Simulation summary

HSE06+D3 predicts that MoTe7S16 in R-3m has a calculated VBM–CBM gap of 0.00 eV.
r2SCAN+rVV10 gives Cu2AlSe3 in Cc a net magnetic moment μ of 0.00 μB per atom.
r²SCAN gives FeB in Cmcm, no. 63 a maximum on-site magnetic moment of 2.00 Bohr magnetons, a μ_0M_s of 1.39 T, an absolute DOS spin polarization at E_F of 48 % and an energetic preference for ferromagnetism over the lowest-lying alternative ordering of 40 meV per magnetic atom. In the lab, FeB (Pnma) shows an ordered moment of 1.1 μB (for Fe, 4 K, magnetisation). In the lab, FeB (beta-FeB type, Pnma) shows a saturation moment per atom of 0.55 μB (4 K, magnetometry).
r2SCAN+rVV10 gives ZrGa2 in Cmmm, no. 65 a net magnetic moment μ of 0.00 μB per atom.
r²SCAN gives ZrAl2Si in I-4m2 a mass density of 4.38 g/cm³, a decomposition energy ΔE_d (compound minus competing phases) of 52 meV per atom, an E_coh of 4.85 eV per atom and a density of states at the Fermi level of 0.21 per eV per atom.
HSE gives Ga3W(NO2)4(NO3)16 in P1, no. 1 a calculated smallest valence-to-conduction band separation at the same k-point of 1.79 eV.
r²SCAN gives the (111) surface of Ba3Nb4O12 in P4/mmm a surface energy γ of 1.17 J/m^2.
r²SCAN gives MoCr2 in Fd-3m a G of 60 GPa and an E of 168 GPa.